NiAl7 (space group Fm-3m), on the lattice of TiAl7 / WC / largest local magnetic moment (spin contribution) 0.000 μB
MoTe₄V (space group P6̄m2), -4.5% [11̄00] uniaxial strain / PBEsol+SOC / largest local magnetic moment (spin contribution) 0.901 μB / maximum absolute local orbital moment 0.037 μB
Cl₂FTb (space group C2/c) / DFT (PBEsol) / largest local magnetic moment (spin contribution) 5.798 μB
F₆LiRu (space group P312), (112̄0) in-plane biaxial strain of +3% / LMBJ / largest local magnetic moment (spin contribution) 2.381 μB
Cu₂MnS₄Zr (space group Fmm2) / DD-PBE0 / largest local magnetic moment (spin contribution) 4.095 μB
CoSnCl5F (space group P1), at 2 GPa / r2SCAN+rVV10 / largest local magnetic moment (spin contribution) 2.590 μB
double perovskite Ba₂GdO₆Sb / r2SCAN+SOC / largest local magnetic moment (spin contribution) 6.716 μB / maximum absolute local orbital moment 0.004 μB
MnNiO₆Pd (space group P312) / hybrid DFT (HSE06) / largest local magnetic moment (spin contribution) 2.978 μB
BaNi₂O₇Ti₂ (space group I4/mmm) / r2SCAN+rVV10 (remark: not the ground state) / largest local magnetic moment (spin contribution) 1.669 μB
CaO₄Ru (space group I4₁/a) / MS-PBEl / largest local magnetic moment (spin contribution) 1.043 μB
cubic F₆MnZr, (001) in-plane biaxial strain of +1% / PBE0 / largest local magnetic moment (spin contribution) 4.479 μB / strain energy per atom 1.908 meV atom⁻¹ / average in-plane normal stress (+ tensile, − compressive) 1.685 GPa
F₆NaRu (space group R3̄) / MS1 / largest local magnetic moment (spin contribution) 2.170 μB
AlFeLa₂O₆ (space group I4/m) / hybrid DFT (HSE06) (remark: not the ground state) / largest local magnetic moment (spin contribution) 4.146 μB
Br₃Cs₂F₃KMo (space group Fmm2) / DFT (PBEsol) (remark: doubtful: two programs disagree under PBEsol) / largest local magnetic moment (spin contribution) 1.797 μB
Ca₂O₃V (space group Immm), -0.8% [010] uniaxial strain / vdW-DF-cx / largest local magnetic moment (spin contribution) 2.478 μB
wolframite NiO₄W, (010) in-plane biaxial strain of +0.75% / r2SCAN+rVV10 (remark: not the ground state) / largest local magnetic moment (spin contribution) 1.675 μB / strain energy per atom 1.110 meV atom⁻¹ / average in-plane normal stress (+ tensile, − compressive) 2.233 GPa [measured: NiO4W (P2/c): ordered moment = 2.25 μB (for Ni, by neutron diffraction, on a single crystal)]
Cr₂F₆Sr (space group P3̄1m) / DFT (r2SCAN) / largest local magnetic moment (spin contribution) 3.451 μB
MgO₃V (space group Cmcm), (100) in-plane biaxial strain of -0.8% / hybrid DFT (HSE06) / largest local magnetic moment (spin contribution) 0.780 μB / strain energy per atom 1.595 meV atom⁻¹ / average in-plane normal stress (+ tensile, − compressive) -2.329 GPa
Cu₂MnSe₄Si (space group I4̄2m), in the Cu₂CdSiSe₄ lattice / SCAN / largest local magnetic moment (spin contribution) 4.419 μB
C₄CuN₄Ni (space group Cmcm) / rev-vdW-DF2+U / largest local magnetic moment (spin contribution) 0.684 μB
FGdSe (space group P4/nmm) / PBEsol+U / largest local magnetic moment (spin contribution) 6.869 μB
Ba₂BiO₆Os (space group R3̄), +1.5% [11̄00] uniaxial strain / DFT-LDA (remark: not the ground state) / largest local magnetic moment (spin contribution) 1.782 μB
BiLaMnO₆ (space group P312) / hybrid DFT (HSE06) (remark: not the ground state) / largest local magnetic moment (spin contribution) 2.753 μB
Ba2RuAlO6 (space group Fm-3m), +1.5% shear strain between [110] and [001] / HSE12 (remark: not the ground state) / largest local magnetic moment (spin contribution) 1.815 μB / strain energy per atom 1.205 meV atom⁻¹ / shearing stress (τ) 2.129 GPa
NiO₃Pt (space group R3̄) / DFT-LDA / largest local magnetic moment (spin contribution) 1.346 μB
Ba3RhO6 (space group C2/m) / hybrid DFT (HSE06) (remark: not the ground state) / largest local magnetic moment (spin contribution) 1.509 μB
MgCr2SnO6 (space group R3) / DFT (PBEsol) / largest local magnetic moment (spin contribution) 2.535 μB
SrCoS2O8 (space group C2/m), on the lattice of BaCoS2O8 / hybrid DFT (HSE06) / largest local magnetic moment (spin contribution) 2.719 μB
Br₂Cl₄MoRb₂ (space group I4/mmm), in the Cs₂MoCl₄Br₂ lattice / DFT (r2SCAN) / largest local magnetic moment (spin contribution) 1.511 μB
CsRb2MnO4 (space group I-4), on the lattice of CsRb2ReO4 / r2SCAN+rVV10 / largest local magnetic moment (spin contribution) 1.558 μB
Bi2CuO4 (space group P4/ncc) / hybrid DFT (HSE06) (remark: not the ground state) / largest local magnetic moment (spin contribution) 0.712 μB [measured: ordered moment = 0.63 μB (for Cu, very low temperature)]
CaCr₄MnSe₈ (space group F4̄3m), -0.5% [111] uniaxial strain / HLE16 / largest local magnetic moment (spin contribution) 4.521 μB